Simulation summary

With RPBE, we obtain for HfTiO4 [P21/c] (remark: doubtful: it includes the strain energy of another functional's geometry) a ΔH_f of -3.12 eV per atom. Experimentally, HfTiO4 (orthorhombic alpha-PbO2 type, disordered, Pbcn) has a formation enthalpy of -2034 kJ/mol (powder, 298 K, oxide-melt solution calorimetry with tabulated oxide enthalpies).

With PBE, we obtain for Y4Co16B3C [No. 187] a ΔH_f of -0.26 eV per atom.

Calculations on TaScS2 [No. 187] with PW91 yield a ΔH_f of -1.00 eV per atom.

With LDA, we obtain for Ta4Co7Ge6 [No. 229] (remark: doubtful: it includes the strain energy of another functional's geometry) a ΔH_f of -0.39 eV per atom.

Calculations on rock-salt AlSb [Fm-3m] with PET-OMAD-S (machine-learned potential) yield a ΔH_f of 0.03 eV per atom. When AlSb (F-43m) is measured, the formation enthalpy is -50.4 kJ/mol (298 K, tabulated standard enthalpy).

Calculations on CuPt-ordered In0.5Al0.5P with PBE yield a ΔH_f of -0.40 eV per atom.

Calculations on Ge5Si7 [P3m1] with PBE yield a ΔH_f of 0.04 eV per atom.

With SevenNet-0 (machine-learned potential), we obtain for a two-dimensional crystal of GeInSbTe4 a ΔH_f of -0.21 eV per atom.